Task: estimate the HSE06+BSE result for Ca3 S1 Se2 in P-3m1, #164 (P = 1 GPa).
Answer: refractive index n at 589 nm with electron-hole interaction 2.491

Q: What does G0W0+BSE give for tellurium(VI) oxide (TeO<sub>3</sub>) in R-3c, #167?
A: The refractive index n at 589 nm with electron-hole interaction is 2.077.

Task: estimate the HSE06+BSE result for Br2 O2 Sr2 Zn1 in C2/m, #12 (ε<sub>biax</sub> = -1% in the (100) plane).
Answer: refractive index n at 589 nm with electron-hole interaction 2.060

Q: What does HSE06+BSE give for Be1 S2 Zn1 in P-4m2, #115 (uniaxial [001] strain of +3%)?
A: The refractive index n at 589 nm with electron-hole interaction is 2.581.

Q: What does HSE06+BSE give for wurtzite germanium carbide?
A: The refractive index n at 589 nm with electron-hole interaction is 2.846.

As measured, unstrained AlAs (F-43m) has a refractive index of 3.11 (at 633 nm).
Q: What does HSE06+BSE give for zinc-blende aluminium arsenide in F-43m, #216 (ε<sub>biax</sub> = -1.5% in the (001) plane)?
A: The refractive index n at 589 nm with electron-hole interaction is 3.382.

Q: What does HSE06+BSE give for Bi1 O3 Sb1 in Pna2<sub>1</sub>, #33 (uniaxial [100] strain of +3%)?
A: The refractive index n at 589 nm with electron-hole interaction is 2.486.

Q: What does HSE06+BSE give for ordered Al<sub>0.8</sub>Ga<sub>0.2</sub>N in Immm, #71 (ε<sub>biax</sub> = -2.4% in the (001) plane)?
A: The refractive index n at 589 nm with electron-hole interaction is 2.313.

Q: What does HSE06+BSE give for Ba1 F6 Fr2 Sr1 in Fm-3m, #225 (ε<sub>biax</sub> = -2% in the (111) plane)?
A: The refractive index n at 589 nm with electron-hole interaction is 1.572.

Q: What does HSE06+BSE give for ordered Mg<sub>0.75</sub>Zn<sub>0.25</sub>O in Cmmm, #65?
A: The refractive index n at 589 nm with electron-hole interaction is 1.896.

Task: estimate the HSE06+BSE result for Ba1 Cl3 Cs1 in P4/mbm, #127.
Answer: refractive index n at 589 nm with electron-hole interaction 1.759

Q: What does G0W0+BSE give for Cs1 In1 Se2 in C2/c, #15?
A: The refractive index n at 589 nm with electron-hole interaction is 2.201.

Experiment gives Ba2SiO4 (Pnma) a refractive index of 1.81 (at 589 nm, least principal value, immersion).
Task: estimate the G0W0+BSE result for Ba2SiO4 in I4/mmm.
Answer: refractive index n at 589 nm with electron-hole interaction 2.048

Task: estimate the HSE06+BSE result for Al1 Ga1 S4 Zn1 in I-4, #82.
Answer: refractive index n at 589 nm with electron-hole interaction 2.497

Experiment gives Al2 Ga1 N3 (alloy, P63mc) a refractive index of 2.176 (film, in the basal plane, prism coupling at 632.8 nm).
Q: What does HSE06+BSE give for Al2 Ga1 N3 in P3m1, #156 (uniaxial [0001] strain of -2%)?
A: The refractive index n at 589 nm with electron-hole interaction is 2.286.

Experiment gives AlN (P63mc) at ambient pressure a refractive index of 2.15 (infrared).
Task: estimate the HSE06+BSE result for B1 aluminium nitride (P = 15 GPa).
Answer: refractive index n at 589 nm with electron-hole interaction 2.341

Task: estimate the HSE06+BSE result for zirconium orthogermanate (ZrGeO<sub>4</sub>) in I4<sub>1</sub>/amd, #141 (ε<sub>biax</sub> = +0.5% in the (001) plane).
Answer: refractive index n at 589 nm with electron-hole interaction 2.103

Task: estimate the HSE06+BSE result for Ba2 Ge1 O6 Zr1 in Fm-3m, #225 (constrained to the Ba<sub>2</sub>ZrSnO<sub>6</sub> lattice).
Answer: refractive index n at 589 nm with electron-hole interaction 2.258

In the lab, unstrained SiC (moissanite, hexagonal, P63mc) shows a refractive index of 2.66 (at 589 nm, mean index).
Q: What does HSE06+BSE give for carborundum (SiC) in P3m1, #156 (uniaxial [11-20] strain of -1.5%)?
A: The refractive index n at 589 nm with electron-hole interaction is 2.701.

Q: What does HSE06+BSE give for wurtzite beryllium monosulfide ((11-20) plane strained biaxially by +1.5%, remaining dimensions unchanged)?
A: The refractive index n at 589 nm with electron-hole interaction is 2.483.

Q: What does HSE06+BSE give for Al1 B1 N2 in P-4m2, #115 (P = 2.5 GPa)?
A: The refractive index n at 589 nm with electron-hole interaction is 2.250.

Task: estimate the HSE06+BSE result for Mg3CdO4 in Cmmm.
Answer: refractive index n at 589 nm with electron-hole interaction 1.936

As measured, unstrained YAlO3 (Pnma) has a refractive index of 1.95.
Task: estimate the HSE06+BSE result for yttrium monoaluminate (YAlO<sub>3</sub>) in Imma, #74 (uniaxial [100] strain of -1%).
Answer: refractive index n at 589 nm with electron-hole interaction 2.065

Q: What does HSE06+BSE give for Ca1 Mg3 O4 in Cmmm, #65?
A: The refractive index n at 589 nm with electron-hole interaction is 1.853.